Computed values

1. NaIn3P2Te2 in #115: PBEsol+D3(BJ) (remark: without LO-TO splitting) ω_max(Γ) 319 cm⁻¹
2. Ca3AsBrCl2 in #123: r2SCAN meta-GGA formation enthalpy -2.3 eV/atom
3. TiSiN2O in #9: DFT-LDA atomic volume 14 Å3/atom
4. YZrPb in #129: r2SCAN meta-GGA formation enthalpy -0.6 eV/atom
5. SrLu2Se4 in #227: r2SCAN meta-GGA (remark: without LO-TO splitting) ω_max(Γ) 201 cm⁻¹
6. Na4Mg2Zn2Sb3As in #42: PET-OMAD-S (machine-learned potential) maximum zone-centre phonon frequency ω_max of the modelled cell 277.7 cm⁻¹
7. chalcopyrite CdSiSb2: HSE06 hybrid DFT calculated band gap Eg 0.8 eV
8. AgTaO3 in R-3: GGA-PBEsol atomic volume 13 Å3/atom [observed: AgTaO3 (R3c): volume = 12.10 Å³/atom (diffraction)]
9. Sr2Ir3Au in #166: HSE06 hybrid DFT calculated band gap Eg 0.0 eV
10. BaHgF4 in P4/mmm: r2SCAN meta-GGA atomic volume 17 Å3/atom
11. Nb4Cr in #87: DFT-LDA density of states within about 0.2 eV of the Fermi energy 1.227 states/eV per atom
12. Sr2Y in #166, at the lattice parameters of Sr2Ca: HISS calculated band gap Eg 0.0 eV
13. Hf3Ti2In in Cmmm, at 6 GPa: MS-PBEl atomic volume 19 Å3/atom
14. ordered HgS0.25Se0.75 in #160: Stillinger-Weber (force field) atomic volume 27 Å3/atom
15. LaAlCN2O2 in P3m1: vdW-DF3-opt1 minimum optical phonon frequency ω_min at the Γ point (imaginary modes negative) -168.7 cm⁻¹
16. Pd2In in R3m: r2SCAN meta-GGA density of states within about 0.2 eV of the Fermi energy 0.463 states/eV per atom, Drude plasma energy ħω_p averaged over directions 6.128 eV, intraband plasma energy for polarisation parallel to the basal plane 6.179 eV, Drude ħω_p (c-axis component) 6.025 eV, directionally averaged resistivity–mean free path product 10.37 10⁻¹⁶ Ω m², in-plane ρλ product 9.680 10⁻¹⁶ Ω m²